monoclinic CaMgF<sub>4</sub> (#14); r2SCAN; cell volume per atom: 12.3 Å³/atom
monoclinic Co<sub>2</sub>TcTe<sub>4</sub> (#12); r2SCAN+rVV10; cell volume per atom: 23.4 Å³/atom
cubic In<sub>16</sub>BiAs<sub>15</sub> (#217); HSEsol; cell volume per atom: 28.1 Å³/atom
orthorhombic chromium vanadate (#63); HSE06; cell volume per atom: 11.5 Å³/atom [expt.: volume 11.38 Å³/atom (diffraction)]
tetragonal germanium diselenide (GeSe<sub>2</sub>) (#137); r2SCAN+rVV10; cell volume per atom: 25.6 Å³/atom
trigonal LaMg<sub>3</sub>Al<sub>8</sub> (#156); r2SCAN; cell volume per atom: 19.4 Å³/atom
monoclinic Cu<sub>2</sub>ZnGeTe<sub>2</sub>Se<sub>2</sub> (#5); HSE06; cell volume per atom: 24.7 Å³/atom
orthorhombic MgGaAlO<sub>4</sub> (#74); r2SCAN; cell volume per atom: 9.6 Å³/atom